Calculated properties

RuLiF$_6$ [P312], (11$\bar{2}$0) biaxial strain, ε$_∥$ = +3%, ε$_⊥$ = 0
functional: DD-PBE0
largest spin moment on one atom: 1.986 μB

CuF$_3$ (copper trifluoride) [C2/m], (001) in-plane biaxial strain of -0.8%
functional: LDA+U
largest spin moment on one atom: 1.081 μB

PtCoCrTa [P2/m]
functional: GGA-PBEsol
remark: doubtful
largest spin moment on one atom: 0.653 μB

Sr2MnO2Cl2 [I4/mmm], -0.8% uniaxial strain along [001]
functional: MS1
largest spin moment on one atom: 4.484 μB

wolframite-type nickel(II) molybdate, under uniaxial strain of +1.2% in the [100] direction
functional: r²SCAN
remark: not the ground state
largest spin moment on one atom: 1.653 μB
energy relative to the unstrained cell: 0.760 meV/atom
uniaxial stress, positive in tension: 1.946 GPa
expt.: unstrained NiMoO4 (C2/m): ordered moment = 1.45 μB (for Ni, 1.5 K, neutron powder diffraction)

WMnBaO$_6$ [P312], under uniaxial strain of -1% in the [11$\bar{2}$0] direction
functional: GGA-PBEsol
largest spin moment on one atom: 2.515 μB
energy relative to the unstrained cell: 0.597 meV/atom
uniaxial stress, positive in tension: -1.325 GPa

Ni$_2$Sr$_4$Ba$_2$SO$_7$ [P$\bar{1}$]
functional: HSE
largest spin moment on one atom: 1.586 μB
energy of mixing from BaSr2NiO4 and BaSr2NiS4 in the C2/c structure: 18.69 meV/atom

spinel V$_2$MgO$_4$ [Fd$\bar{3}$m], (001) in-plane biaxial strain of +1%
functional: HSE
remark: not the ground state
largest spin moment on one atom: 1.865 μB
expt.: V2MgO4 (Fd-3m): ordered moment = 0.47 μB (for V, the component along c, at a low temperature, by neutron diffraction, on a single crystal)

MnK$_2$Cl$_4$Br$_2$ [I4/mmm], (001) in-plane biaxial strain of +2.4%
functional: r2SCAN+SOC
largest spin moment on one atom: 3.138 μB
largest orbital moment on one atom, in size: 0.005 μB

MoLi$_2$NaF$_6$ [R$\bar{3}$]
functional: LDA
largest spin moment on one atom: 2.490 μB

CoFeMnSi [F$\bar{4}$3m]
functional: PBEsol+SOC
largest spin moment on one atom: 2.577 μB
largest orbital moment on one atom, in size: 0.018 μB
expt.: ordered moment = 2.22 μB (polycrystal, for Mn, 295 K, XMCD sum rules)

VInCaF$_6$ [P312], under uniaxial strain of -1.5% in the [0001] direction
functional: GGA-PBEsol
largest spin moment on one atom: 1.607 μB
energy relative to the unstrained cell: 0.245 meV/atom
uniaxial stress, positive in tension: -0.298 GPa